First-principles data

[LDA] GeSc2Se2Te2 [I-4m2, #119]: volume per atom = 24.6 A^3/atom
[r2SCAN] orthorhombic PtSi [Pnma], -3.6% biaxial strain in the (001) plane, other dimensions held: density of states within about 0.2 eV of the Fermi energy = 0.227 states/eV per atom, E(ε) − E(0) = 57.19 meV/atom, mean in-plane normal stress in the tension-positive convention = -18.47 GPa
[PBE] Au2CoRh [C2/m, #12], on the lattice of RhCoPt2: density of states within about 0.2 eV of the Fermi energy = 1.181 states/eV per atom, average vF = 2.923 10⁵ m/s, spin polarization near the Fermi level = -57.85 %, largest local magnetic moment (spin contribution) = 1.774 μ_B
[LDA] BFO [R3c, #161], +1% biaxial strain in the (10-10) plane: c lattice constant = 13.19 Å, theoretical density = 9.428 g/cm^3, mean distance to the closest neighbouring atom = 1.998 Å, min. O–1NN distance = 1.901 Å, largest O–ligand distance in the first coordination shell = 1.956 Å, out-of-plane strain normal to (10-10) = -0.984 %; vs measured: unstrained BiFeO3 (R3c): density 8.37 g/cm³; unstrained BiFeO3 (rhombohedral R3c): a = 5.58, c = 13.874 Å (powder, XRD Rietveld)
[SevenNet-l3i5 (machine-learned potential)] WNb2CN2 [I4mm, #107]: lowest Γ-point phonon frequency excluding acoustic modes (imaginary reported as negative) = 31.20 cm^-1
[LDA] antiperovskite SnCa3O, +2.25% uniaxial strain along [001]: lowest Γ-point phonon frequency excluding acoustic modes (imaginary reported as negative) = 114.9 cm^-1
[PBEsol] InAlPBi [R3m, #160]: volume per atom = 28.1 A^3/atom
[PET-OMat-S (machine-learned potential)] NbZrHf2O8 [Pmm2, #25] (remark: without LO-TO splitting): highest optical phonon frequency at Γ = 668 cm^-1
[PET-OMat-S (machine-learned potential)] nickel monoxide, two-dimensional structure (remark: without LO-TO splitting): highest optical phonon frequency at Γ = 519 cm^-1
[PET-MAD-S 1.6 (machine-learned potential)] Nb3S4 [P63/m]: incompressibility = 85 GPa
[PBEsol] AlBNSb [Pmm2, #25]: volume per atom = 14.4 A^3/atom
[PBEsol] Ni5PtFeMn [Immm, #71]: density of states within about 0.2 eV of the Fermi energy = 0.798 states/eV per atom, spin polarization near the Fermi level = -31.91 %, largest local magnetic moment (spin contribution) = 3.237 μ_B
[LDA] CuCo [P63/mmc, #194], +1.5% biaxial strain in the (0001) plane, other dimensions held: computed band gap Eg = 0.00 eV
[MACE-MPA-0 (machine-learned potential)] Cu2PdCo3 [P3m1, #156]: ΔEf = 0.11 eV/atom
[HSE06@PBE] Zn3CdSe4 [P-43m, #215], +0.8% biaxial strain in the (001) plane: computed Eg (direct) = 1.963 eV; vs measured: Zn3CdSe4 (alloy, F-43m): band gap 2.46 eV (film, 15 K, photoluminescence)
[LDA] Heusler SnAg2Li [Fm-3m, #225]: volume per atom = 17.1 A^3/atom; vs measured: volume 17.90 Å³/atom (293 K, diffraction)
[PBEsol] alpha-Ti3C2Si: volume per atom = 11.7 A^3/atom; vs measured: volume 11.96 Å³/atom (diffraction)
[revPBE+D3] Ga6In2Se5S3 [P3m1, #156], -2.25% biaxial strain in the (0001) plane, other dimensions held: computed band gap Eg = 1.17 eV
[LDA] ZnCd2SeTe2 [Imm2, #44]: lattice constant a = 4.317 Å, lattice constant b = 4.349 Å, c lattice constant = 18.43 Å, theoretical density = 5.992 g/cm^3, mean distance to the closest neighbouring atom = 2.615 Å, min. Cd–1NN distance = 2.622 Å
[PET-OMat-S (machine-learned potential)] Al2PAs [R3m]: elastic modulus C44 = 37.67 GPa, Poisson's ratio (Voigt–Reuss–Hill average) = 0.257, calculated Vickers hardness (empirical relation) = 6.472 GPa, isotropic aggregate VP = 6.617 km s⁻¹, speed of sound (shear waves, polycrystal) = 3.784 km s⁻¹, θD from the mean sound velocity = 445.6 K
[PBEsol] Ti4Se4TeS3, two-dimensional structure: computed band gap Eg = 0.00 eV
[LDA] ZnCdO2 [P-4m2, #115], +1.5% uniaxial strain along [100]: volume per atom = 13.4 A^3/atom
[LDA] calcium titanium silicate [C2/c, #15], +4.5% biaxial strain in the (100) plane: E(ε) − E(0) = 46.97 meV/atom, mean in-plane normal stress in the tension-positive convention = 13.76 GPa
[PET-MAD-S 1.6 (machine-learned potential)] HfSiC2 [P3m1, #156], -0.5% biaxial strain in the (11-20) plane: volume per atom = 13.0 A^3/atom